Computed values

Formula; Symmetry; System; Theory; Remark; Result; experiment
WC-type MoP; -; -2.4% strain applied along the [0001] axis; SevenNet-0 (machine-learned potential); -; wavenumber of the lowest-lying optical phonon at the Brillouin zone centre (negative if imaginary) 284.6 cm-1; -
O3-RhNaO2; -; -1.5% (0001) biaxial strain; GGA-PBEsol; -; "wavenumber of the lowest-lying optical phonon at the Brillouin zone centre (negative if imaginary) 179.2 cm-1; mean high-frequency relative permittivity 6.589; direction-averaged n(0) 2.567"; -
WC-type VC; -; -2% (0001) biaxial strain; r²SCAN; -; wavenumber of the lowest-lying optical phonon at the Brillouin zone centre (negative if imaginary) 515.1 cm-1; -
AlMoN2; P4/mmm; -; GGA-PBEsol; -; wavenumber of the lowest-lying optical phonon at the Brillouin zone centre (negative if imaginary) 194.9 cm-1; -
t-Te; -; -; PET-OMat-S (machine-learned potential); doubtful: it relaxed to a cell whose proportions differ from the given one's by over 8%; wavenumber of the lowest-lying optical phonon at the Brillouin zone centre (negative if imaginary) 78.48 cm-1; -
NaBiO2; R-3m; -; MACE-MPA-0 (machine-learned potential); -; wavenumber of the lowest-lying optical phonon at the Brillouin zone centre (negative if imaginary) -46.98 cm-1; -
rock salt SrO; Fm-3m; -2% strain applied along the [001] axis; GGA-PBEsol; -; "wavenumber of the lowest-lying optical phonon at the Brillouin zone centre (negative if imaginary) 190.2 cm-1; mean high-frequency relative permittivity 3.891"; unstrained SrO (Fm-3m): electronic permittivity 3.46
ordered PbGe2.5Si2.5; Pm; -; MACE-MPA-0 (machine-learned potential); -; wavenumber of the lowest-lying optical phonon at the Brillouin zone centre (negative if imaginary) 42.65 cm-1; -
ordered Zn0.5Hg0.5Se0.5Te0.5; P3m1; -; PET-OMat-S (machine-learned potential); -; wavenumber of the lowest-lying optical phonon at the Brillouin zone centre (negative if imaginary) 28.49 cm-1; -
zinc-blende SiGe; F-43m; +3.6% biaxial strain in the (110) plane; GGA-PBEsol; -; wavenumber of the lowest-lying optical phonon at the Brillouin zone centre (negative if imaginary) 372.7 cm-1; -
ordered AlP0.4As0.6; Cm; -; GFN1-xTB (tight binding); -; wavenumber of the lowest-lying optical phonon at the Brillouin zone centre (negative if imaginary) 62.32 cm-1; -
ordered NaTa0.5Nb0.5O3; R3; (0001)-plane biaxial strain: +3%, cell clamped out of plane; SevenNet-0+D3(BJ) (machine-learned potential); -; wavenumber of the lowest-lying optical phonon at the Brillouin zone centre (negative if imaginary) 51.35 cm-1; -
ordered AlSb0.75As0.25; Amm2; +0.8% (001) biaxial strain; GGA-PBE; -; wavenumber of the lowest-lying optical phonon at the Brillouin zone centre (negative if imaginary) 51.84 cm-1; -
HfTiN2; Pmmn; -; GGA-PBE; -; wavenumber of the lowest-lying optical phonon at the Brillouin zone centre (negative if imaginary) 121.1 cm-1; -
HgCsSb; P6_3/mmc; -; GGA-PBE; -; wavenumber of the lowest-lying optical phonon at the Brillouin zone centre (negative if imaginary) 23.92 cm-1; -
IrBiS; Pmn21; -; PET-MAD-S 1.6 (machine-learned potential); -; wavenumber of the lowest-lying optical phonon at the Brillouin zone centre (negative if imaginary) 83.59 cm-1; -
Nowotny–Juza MgLiAs; -; +1.5% strain along [001], no Poisson relaxation; GGA-PBE; -; "wavenumber of the lowest-lying optical phonon at the Brillouin zone centre (negative if imaginary) 234.0 cm-1; mean high-frequency relative permittivity 8.011; direction-averaged n(0) 2.830"; -
C15 Cu2Mg; -; under an applied pressure of 20 GPa; GGA-PBEsol; -; wavenumber of the lowest-lying optical phonon at the Brillouin zone centre (negative if imaginary) 108.8 cm-1; -
Ba2ZrRuO6; P4/mmm; -; SevenNet-0 (machine-learned potential); -; wavenumber of the lowest-lying optical phonon at the Brillouin zone centre (negative if imaginary) 74.67 cm-1; -
TaVCN; P3m1; -; PET-OMat-S (machine-learned potential); -; wavenumber of the lowest-lying optical phonon at the Brillouin zone centre (negative if imaginary) 194.9 cm-1; -
WTa; Cmmm; -; rev-vdW-DF2; -; wavenumber of the lowest-lying optical phonon at the Brillouin zone centre (negative if imaginary) 137.9 cm-1; -
2H-GaAs; -; -; GFN1-xTB (tight binding); -; wavenumber of the lowest-lying optical phonon at the Brillouin zone centre (negative if imaginary) 47.17 cm-1; -
CuCo; Cmmm; -; EAM (force field); -; wavenumber of the lowest-lying optical phonon at the Brillouin zone centre (negative if imaginary) -68.33 cm-1; -
Zn2Co3Fe3C2; P4mm; -; SevenNet-l3i5 (machine-learned potential); -; wavenumber of the lowest-lying optical phonon at the Brillouin zone centre (negative if imaginary) 47.07 cm-1; -
ordered Na0.5Li0.5Cl0.5Br0.5; R3m; -2.25% strain applied along the [0001] axis; GGA-PBE; -; "wavenumber of the lowest-lying optical phonon at the Brillouin zone centre (negative if imaginary) 83.14 cm-1; mean high-frequency relative permittivity 2.912; direction-averaged n(0) 1.706; Δn (n_e − n_o) -0.015"; -
ordered In0.75Ga0.25Se0.75S0.25; P3m1; -; PET-OMat-S+D3(BJ) (machine-learned potential); -; wavenumber of the lowest-lying optical phonon at the Brillouin zone centre (negative if imaginary) 18.56 cm-1; -
rock salt NaCl; Fm-3m; -1% strain applied along the [001] axis; PET-MAD-S 1.6 (machine-learned potential); -; wavenumber of the lowest-lying optical phonon at the Brillouin zone centre (negative if imaginary) 170.1 cm-1; -
PtCu4; R-3m; -; PET-OMat-S (machine-learned potential); -; wavenumber of the lowest-lying optical phonon at the Brillouin zone centre (negative if imaginary) 54.45 cm-1; -
SnAl2O5; Pnma; -; MACE-MPA-0+D3(BJ) (machine-learned potential); -; wavenumber of the lowest-lying optical phonon at the Brillouin zone centre (negative if imaginary) -83.68 cm-1; -
Cd5SeTe4; R3m; -; PET-OMat-S (machine-learned potential); -; wavenumber of the lowest-lying optical phonon at the Brillouin zone centre (negative if imaginary) 20.94 cm-1; -
TiSiO4; Cmmm; +1.6% (010) biaxial strain; DFT-LDA; -; wavenumber of the lowest-lying optical phonon at the Brillouin zone centre (negative if imaginary) -91.90 cm-1; -
CaZr4O8; R-3m; -; SevenNet-0 (machine-learned potential); -; wavenumber of the lowest-lying optical phonon at the Brillouin zone centre (negative if imaginary) 37.31 cm-1; -